Calculated properties

Q: What does DD-RSH-CAM give for neutral v_Cs in rhombohedral Cs3PS3 (R3m, rhombohedral) (supercell of 28 atoms) (remark: doubtful)?
A: The calculated largest energy gap near the Fermi level is 2.354 eV.

Task: estimate the WC result for Hf_Pb in rocksalt lead monoselenide (12.5% Hf substitution).
Answer: calculated largest energy gap near the Fermi level 0.562 eV and calculated energy gap between occupied and unoccupied states 0.000 eV
Experimentally, undoped PbSe (Fm-3m) has a band gap of 0.27 eV (powder, diffuse reflectance).